rock-salt MgSe (space group Fm-3m) | PBEsol | lattice constant a: 5.444 Å | density: 4.251 g/cm³ | mean distance to the nearest neighbour: 2.722 Å [measured: a = 5.46 Å (rock salt, 300 K, X-ray diffraction), density = 4.21 g/cm³ (rock salt)]
rhombohedral B2PSb (space group R3m), +1% (0001) biaxial strain | PBEsol | lattice constant a: 3.487 Å | lattice constant c: 16.95 Å | density: 4.867 g/cm³ | mean distance to the nearest neighbour: 2.036 Å | shortest distance from P to its first shell of neighbours: 1.929 Å | longest distance from P to its first shell of neighbours: 2.099 Å
fcc Pt | PBEsol | lattice constant a: 3.918 Å | density: 21.54 g/cm³ | mean distance to the nearest neighbour: 2.771 Å | shortest distance from Pt to its first shell of neighbours: 2.771 Å | longest distance from Pt to its first shell of neighbours: 2.771 Å [measured: a = 3.9 Å (fcc, foil, EXAFS), density = 21450 kg/m³ (cubic, 293 K)]
zinc-blende GaAs (space group F-43m), at 2 GPa | PBEsol | lattice constant a: 5.640 Å | density: 5.355 g/cm³ | mean distance to the nearest neighbour: 2.442 Å | shortest distance from Ga to its first shell of neighbours: 2.442 Å | longest distance from Ga to its first shell of neighbours: 2.442 Å | change in volume: -2.597 % [measured: GaAs (cubic, F-43m) at ambient pressure: density = 5.32 g/cm³ (298 K); GaAs (zinc blende, F-43m) at ambient pressure: a = 5.654 Å (300 K)]
B2NP (space group P3m1), -1.5% biaxial strain in the (0001) plane | PBEsol | lattice constant a: 2.833 Å | lattice constant c: 4.869 Å | density: 3.268 g/cm³ | mean distance to the nearest neighbour: 1.677 Å | shortest distance from P to its first shell of neighbours: 1.831 Å | longest distance from P to its first shell of neighbours: 1.975 Å
rhombohedral AlGa3As4 (space group R3m) | PBEsol | lattice constant a: 4.008 Å | lattice constant c: 39.25 Å | density: 4.889 g/cm³ | mean distance to the nearest neighbour: 2.452 Å
rock-salt SrSe, at 2 GPa | PBEsol | lattice constant a: 6.121 Å | density: 4.825 g/cm³ | mean distance to the nearest neighbour: 3.061 Å | shortest distance from Se to its first shell of neighbours: 3.061 Å | longest distance from Se to its first shell of neighbours: 3.061 Å | change in volume: -3.959 % [measured: SrSe (Fm-3m) at ambient pressure: density = 4.54 g/cm³; SrSe (NaCl type, Fm-3m) at ambient pressure: a = 6.24 Å]
rock-salt LiBr (space group Fm-3m), at 10 GPa | PBEsol | lattice constant a: 5.036 Å | density: 4.516 g/cm³ | mean distance to the nearest neighbour: 2.518 Å | shortest distance from Li to its first shell of neighbours: 2.518 Å | longest distance from Li to its first shell of neighbours: 2.518 Å | change in volume: -19.33 % [measured: LiBr (Fm-3m) at ambient pressure: density = 3.47 g/cm³ (single crystal, 298 K); LiBr (rock-salt, Fm-3m) at ambient pressure: a = 5.5 Å (powder X-ray diffraction)]
cubic Fe (space group Fm-3m) | PBEsol (remark: doubtful) | lattice constant a: 3.403 Å | density: 9.411 g/cm³ | mean distance to the nearest neighbour: 2.406 Å [measured: a = 3.591 Å (γ, fcc, 295 K); Fe (α (bcc), Im-3m): density = 7.86 g/cm³]
B1 CaS | PBEsol | lattice constant a: 5.631 Å | density: 2.683 g/cm³ | mean distance to the nearest neighbour: 2.816 Å | mean distance from S to its 6 nearest neighbours: 2.816 Å [measured: a = 5.67 Å (rocksalt, 298 K), density = 2.59 g/cm³ (oldhamite, cubic)]
delafossite AgInO2 (space group R-3m), +1% biaxial strain in the (0001) plane | PBEsol | lattice constant a: 3.307 Å | lattice constant c: 18.72 Å | density: 7.153 g/cm³ | mean distance to the nearest neighbour: 2.094 Å | shortest distance from In to its first shell of neighbours: 2.182 Å | longest distance from In to its first shell of neighbours: 2.182 Å [measured: unstrained AgInO2 (3-layer polytype, R-3m): a = 3.276, c = 18.875 Å (powder X-ray diffraction)]
cubic Cu3Pt (space group Pm-3m) | PBEsol | lattice constant a: 3.664 Å | density: 13.03 g/cm³ | mean distance to the nearest neighbour: 2.591 Å [measured: a = 3.682 Å (ordered Cu3Au type)]
trigonal GaBP2 (space group P3m1), at 6 GPa | PBEsol | lattice constant a: 3.425 Å | lattice constant c: 5.833 Å | density: 3.993 g/cm³ | mean distance to the nearest neighbour: 2.045 Å | shortest distance from Ga to its first shell of neighbours: 2.218 Å | longest distance from Ga to its first shell of neighbours: 2.292 Å
rock-salt KF, at 10 GPa | PBEsol | lattice constant a: 4.975 Å | density: 3.133 g/cm³ | mean distance to the nearest neighbour: 2.488 Å | shortest distance from K to its first shell of neighbours: 2.488 Å | longest distance from K to its first shell of neighbours: 2.488 Å | change in volume: -16.91 % [measured: KF (Fm-3m) at ambient pressure: a = 5.347 Å (298 K); KF (NaCl type, Fm-3m) at ambient pressure: density = 2.48 g/cm³ (293 K)]
CaMg2Sb2 (space group P-3m1), -1% biaxial strain in the (0001) plane | PBEsol | lattice constant a: 4.596 Å | lattice constant c: 7.513 Å | density: 4.013 g/cm³ | mean distance to the nearest neighbour: 2.902 Å | shortest distance from Sb to its first shell of neighbours: 2.824 Å | longest distance from Sb to its first shell of neighbours: 3.216 Å [measured: unstrained CaMg2Sb2 (Al2CaSi2 type, P-3m1): density = 3.95 g/cm³ (direct density measurement); unstrained CaMg2Sb2 (P-3m1): a = 4.649, c = 7.561 Å (polycrystal, powder X-ray diffraction)]
antifluorite Li2S (space group Fm-3m), at 20 GPa | PBEsol | lattice constant a: 5.155 Å | density: 2.227 g/cm³ | mean distance to the nearest neighbour: 2.232 Å | shortest distance from Li to its first shell of neighbours: 2.232 Å | longest distance from Li to its first shell of neighbours: 2.232 Å | change in volume: -24.26 % [measured: Li2S (Fm-3m) at ambient pressure: density = 1.66 g/cm³ (given as specific gravity); Li2S (fluorite, Fm-3m) at ambient pressure: a = 5.71 Å (X-ray diffraction)]
hexagonal NiPtRu2 (space group P-6m2) | PBEsol | lattice constant a: 2.686 Å | lattice constant c: 8.427 Å | density: 14.38 g/cm³ | mean distance to the nearest neighbour: 2.563 Å
hcp Hf, at 4 GPa | PBEsol | lattice constant a: 3.122 Å | lattice constant c: 4.954 Å | density: 14.18 g/cm³ | mean distance to the nearest neighbour: 3.063 Å | shortest distance from Hf to its first shell of neighbours: 3.063 Å | longest distance from Hf to its first shell of neighbours: 3.122 Å [measured: Hf (alpha, close-packed hexagonal, P63/mmc) at ambient pressure: a = 3.197, c = 5.057 Å; Hf (alpha, hcp, P63/mmc) at ambient pressure: density = 13.09 g/cm³]
rock-salt HfC (space group Fm-3m), at 8 GPa | PBEsol | lattice constant a: 4.560 Å | density: 13.35 g/cm³ | mean distance to the nearest neighbour: 2.280 Å | shortest distance from C to its first shell of neighbours: 2.280 Å | longest distance from C to its first shell of neighbours: 2.280 Å | change in volume: -2.911 % [measured: HfC (Fm-3m) at ambient pressure: a = 4.641 Å; HfC (fcc, Fm-3m) at ambient pressure: density = 12.76 g/cm³]
rhombohedral TiHfC (space group R3m) | PBEsol | lattice constant a: 3.166 Å | lattice constant c: 14.90 Å | density: 9.181 g/cm³ | mean distance to the nearest neighbour: 2.156 Å
rock-salt SrS, at 2 GPa | PBEsol | lattice constant a: 5.908 Å | density: 3.856 g/cm³ | mean distance to the nearest neighbour: 2.954 Å | shortest distance from Sr to its first shell of neighbours: 2.954 Å | longest distance from Sr to its first shell of neighbours: 2.954 Å | change in volume: -3.419 % [measured: SrS (Fm-3m) at ambient pressure: a = 6.02 Å (298 K); SrS (NaCl type, Fm-3m) at ambient pressure: density = 3.7 g/cm³]
tetragonal Hf2Ge (space group I4/mcm), +0.75% (001) biaxial strain | PBEsol | lattice constant a: 6.594 Å | lattice constant c: 5.239 Å | density: 12.53 g/cm³ | mean distance to the nearest neighbour: 2.750 Å | shortest distance from Hf to its first shell of neighbours: 2.816 Å | longest distance from Hf to its first shell of neighbours: 3.525 Å [measured: unstrained Hf2Ge (CuAl2 type, I4/mcm): a = 6.58, c = 5.37 Å]
cubic antiperovskite MgCNi3, at 6 GPa | PBEsol | lattice constant a: 3.736 Å | density: 6.766 g/cm³ | mean distance to the nearest neighbour: 2.023 Å | shortest distance from Mg to its first shell of neighbours: 2.641 Å | longest distance from Mg to its first shell of neighbours: 2.641 Å | change in volume: -2.873 % [measured: MgCNi3 (Pm-3m) at ambient pressure: a = 3.812 Å (powder)]
Mg3Sb2 (space group P-3m1), -1% uniaxial strain along [11-20] | r2SCAN | lattice constant a: 4.575 Å | lattice constant c: 7.251 Å | density: 4.029 g/cm³ | mean distance to the nearest neighbour: 2.870 Å | shortest distance from Sb to its first shell of neighbours: 2.815 Å | longest distance from Sb to its first shell of neighbours: 3.149 Å [measured: unstrained Mg3Sb2 (hexagonal, P-3m1): density = 3.99 g/cm³ (298 K); unstrained Mg3Sb2 (trigonal, CaAl2Si2-type, P-3m1): a = 4.562, c = 7.229 Å (299.45 K, synchrotron powder XRD)]